P2Se (P2_1/m); DFT (LDA); calculated band gap 0.15 eV
Ag3AuSn2 (P-3m1); DFT-r2SCAN; calculated band gap 0.00 eV
CsKH2S2 (Pm); DFT-HSE06; calculated band gap 4.05 eV
CuAu-ordered CuAlS2; WC; calculated band gap 1.40 eV [expt.: CuAlS2 (chalcopyrite, I-42d): band gap = 3.5 eV (298 K)]
Ba4Se2STe (Pmmm); DFT (LDA); calculated band gap 1.44 eV
SnGe3C2 (P3m1), +0.8% equibiaxial strain in (0001); OFR2; calculated band gap 0.00 eV
Ag2Bi2SeSF4 (Amm2); WC; calculated band gap 2.04 eV
Ti6PtGa (Pm-3); DFT-PBEsol; calculated band gap 0.00 eV
A15 Nb3Rh, +2% equibiaxial strain in (111); DFT-HSE06; calculated band gap 0.00 eV [expt.: unstrained Nb3Rh (Pm-3n): band gap = 0 eV (a metal, no gap)]
SC16 GaAs, +1% strain applied along the [001] axis; DFT-HSE06; calculated band gap 0.00 eV [expt.: unstrained GaAs (F-43m): band gap = 1.42 eV (300 K)]
Ca5NbO6 (C2/m), -1.2% strain applied along the [100] axis; WC; calculated band gap 0.00 eV
Al4P3As (R3m); PBEsol+D3(BJ); calculated band gap 1.22 eV